[DFT-LDA] Sn2ZnO2Cl2 (space group C2/m): electron effective mass = 0.44 m0
[GGA-PBEsol] CuCNTe (space group P63mc, hexagonal): electron effective mass = 0.67 m0
[PBEsol+D3(BJ)] Cd5PbS3Se3 (space group P3m1, trigonal): electron effective mass = 0.20 m0
[GGA-PBEsol] ordered GaP0.6As0.4 (space group C2, monoclinic): electron effective mass = 0.08 m0
[r²SCAN] InB3N4 (space group Amm2, orthorhombic) (remark: doubtful: two programs disagree under PBEsol): electron effective mass = 0.39 m0
[r2SCAN+D4] C10H8N6 (space group P21/c, monoclinic), shear strain of +3.38% between the [100] and [010] directions: electron effective mass = 4.07 m0
[mBEEF] Zn7STe6 (space group I-4m2): electron effective mass = 0.13 m0
[HSE06+D3(BJ)] C12H10Cl2CdN2O4 (space group P-1, triclinic) (remark: doubtful): electron effective mass = 6.04 m0
[mBJ] Sn3P4 (space group P-43m, cubic), ε_biax = +0.8% in the (111) plane: electron effective mass = 0.25 m0
[rVV10] C15H30InN3O3S3 (space group P-1, triclinic) (remark: doubtful: the cell isn't fully relaxed): electron effective mass = 5.78 m0
[HSE] ordered Ba0.75Sr0.25O (space group Amm2, orthorhombic): electron effective mass = 0.46 m0
[r²SCAN] K2Fe2AlGaH12 (space group C2, monoclinic): electron effective mass = 1.37 m0
[rev-vdW-DF2] ZrSSe (space group P63mc, hexagonal), in the SnSSe lattice: electron effective mass = 0.71 m0
[vdW-DF3-opt1] CH4P2O (space group P-421m), at 3 GPa: electron effective mass = 0.99 m0
[r2SCAN+rVV10] C18H4I4N4S4 (space group P-1), at 6 GPa (remark: doubtful): electron effective mass = 0.70 m0
[GGA-PBEsol] Ga2Se3 (space group P61, hexagonal): electron effective mass = 0.12 m0
[vdW-DF-cx] MgSnGeO5 (space group C2/c, monoclinic): electron effective mass = 0.29 m0
[r2SCAN+D3(BJ)] AlS (space group P63/mmc, hexagonal): electron effective mass = 0.53 m0
[r²SCAN] NiTa2O6 (space group Cmmm) (remark: not the ground state; doubtful): electron effective mass = 0.87 m0
[GGA-PBEsol] tetragonal CsAuBr3 perovskite (space group I4/mmm): electron effective mass = 0.12 m0
[GGA-PBEsol] Ag2Zn2AlGaSe6 (space group P1, triclinic) (remark: doubtful: the gap is so narrow that the bands may be inverted): electron effective mass = 0.07 m0
[rVV10] C2H2N6O4 (space group P21/c), at 6 GPa (remark: doubtful): electron effective mass = 4.43 m0
[WC] MgAl2Se2S2 (space group C2, monoclinic): electron effective mass = 0.22 m0
[GGA-PBEsol] Bi2O2S (space group Pnnm), +0.5% biaxial strain in the (100) plane: electron effective mass = 0.18 m0
[HSE] cubic CdSe (space group F-43m, cubic), ε_biax = +1.6% in the (110) plane: electron effective mass = 0.11 m0 [lab value: CdSe (F-43m): electron mass 0.119 m_e (film, doped, 10.5 nm, 4.2 K, cyclotron resonance)]
[HSE] Fr2PdH4 (space group I4/mmm): electron effective mass = 0.56 m0
[r²SCAN] delafossite AgInO2 (space group R-3m, rhombohedral), shear strain of +1.2% between the [11-20] and [0001] directions: electron effective mass = 0.31 m0
[r²SCAN] RhSnTe (space group P21/c, monoclinic) (remark: doubtful: the gap is so narrow that the bands may be inverted): electron effective mass = 0.34 m0
[WC] double perovskite Ca2LaTaO6: electron effective mass = 1.08 m0
[BEEF-vdW] RbCl2 (space group I4/mmm, tetragonal), ε_biax = +3% in the (110) plane: electron effective mass = 1.72 m0
[GGA-PBEsol] CaAlCl5 (space group C2/c, monoclinic): electron effective mass = 0.76 m0
[HSE12s] ordered SnSe0.5Te0.5, atomically thin sheet, under an in-plane biaxial strain of -1%: electron effective mass = 0.14 m0